| crystal | space group | case | experiment | functional | remark | result |
|---|---|---|---|---|---|---|
| ordered WGe₀.₅Si₁.₅ | No. 8 | -2.4% equibiaxial strain in (001) | - | MACE-MPA-0 (machine-learned potential) | - | average volume per atom 13.5 Å³ per atom |
| BiIn | No. 129 | +2.4% [001] uniaxial strain | - | r2SCAN+D3(BJ) | - | density of states within about 0.2 eV of the Fermi energy 0.241 states/eV per atom; ⟨v_F⟩ 6.830 10⁵ m/s |
| TiPtSi2 | Pm | +3% uniaxial strain along [100] | - | optB88-vdW | - | density of states within about 0.4 eV of the Fermi energy 0.627 states/eV per atom |
| MnRu6Al | P4/mmm | - | - | PET-OMat-S (machine-learned potential) | - | formation enthalpy 0.01 eV per atom |
| SnCdS2 | P4/mmm | - | - | LDA | - | formation enthalpy -0.68 eV per atom |
| Ti2NbW3Al10 | P4mm | - | - | rSCAN | - | density of states within about 0.4 eV of the Fermi energy 0.451 states/eV per atom |
| MoCrB₈ | No. 12 | +2% equibiaxial strain in (010) | - | PBEsol | - | maximum first-shell bond length around molybdenum 2.317 Å; out-of-plane strain ε_⊥ for the (010) orientation -0.845 % |
| layered CoLiO₂ | No. 166 | - | bulk modulus = 149 GPa | PBEsol | - | bulk elastic modulus 158 GPa |
| Sn₂Fe₃Mn₃ | No. 99 | - | - | PBE | - | calculated VBM–CBM gap 0.00 eV |
| BiAsN2F2 | C2/c | - | - | PET-MAD-S 1.6+D3(BJ) (machine-learned potential) | - | bulk elastic modulus 43 GPa |
| WReO6 | P4/mmm | - | - | PET-MAD-S 1.6 (machine-learned potential) | - | bulk elastic modulus 240 GPa |
| HfO₂ | No. 137 | - | HfO2 (P21/c): volume = 11.53 Å³/atom (diffraction) | CHGNet 0.3.0+D3(BJ) (machine-learned potential) | - | average volume per atom 11.1 Å³ per atom |
| NbVLi₂O₆ | No. 148 | cell parameters taken from Li₂TaNbO₆ | - | PBEsol | doubtful: a control may not isolate what it is meant to, or may not be quite as described; without LO-TO splitting | highest Γ-point phonon frequency 818 cm-1 |
| face-centered cubic Ti | - | - | Ti (P63/mmc): longitudinal speed of sound = 5.99 km/s (298 K), transverse speed of sound = 3.1 km/s (isotropic); Ti (α, P63/mmc): Debye temperature = 420 K (calorimetric) | GFN1-xTB (tight binding) | - | isotropic aggregate V_P 7.332 km s⁻¹; transverse sound velocity v_t of the polycrystalline aggregate 3.745 km s⁻¹; elastic Debye temperature θ_D 473.4 K |
| AlCrTaC | No. 186 | - | - | PET-OMat-S (machine-learned potential) | - | average volume per atom 13.0 Å³ per atom |
| AlGa₂ScO₆ | No. 146 | - | - | PBEsol | - | average volume per atom 9.9 Å³ per atom |
| Al₃Sb₂As | No. 119 | - | - | PET-OMat-S (machine-learned potential) | - | minimum optical phonon frequency ω_min at the Γ point (imaginary modes negative) 63.71 cm-1 |
| CoRhRuNb | No. 47 | +4.5% equibiaxial strain in (001) | - | PW91 | - | density of states within about 0.2 eV of the Fermi energy 1.025 states/eV per atom; ⟨v_F⟩ 3.555 10⁵ m/s |
| NbBiSr₂O₆ | No. 25 | - | - | PBEsol | - | calculated direct gap E_g,dir 2.050 eV |
| Ge₄OS₃ | No. 6 | -2.4% [010] uniaxial strain | - | LDA | - | average volume per atom 18.0 Å³ per atom |
| Al₂YLaO₆ | No. 123 | at 5 gigapascals | - | HSE06@PBE | - | calculated direct gap E_g,dir 5.337 eV |
| Nb₂S₅ | No. 139 | at 7.5 gigapascals | - | PW91 | - | calculated VBM–CBM gap 0.00 eV |
| GaIn₂As₃ | No. 119 | - | - | revPBE+D3 | - | modulus of rigidity (Hill average) 28.01 GPa; modulus of elasticity (Hill average) 72.24 GPa; second-order elastic constant C11 100.1 GPa; second-order elastic constant C12 24.87 GPa; second-order elastic constant C13 45.38 GPa; second-order elastic constant C33 83.03 GPa |
| MnNa₂GeS₄ | No. 121 | (110) plane strained biaxially by -3.6%, remaining dimensions unchanged | - | PBEsol | - | maximum local spin moment 4.001 Bohr magnetons; elastic strain energy 17.59 meV/atom; mean biaxial stress (tension positive) -4.033 GPa |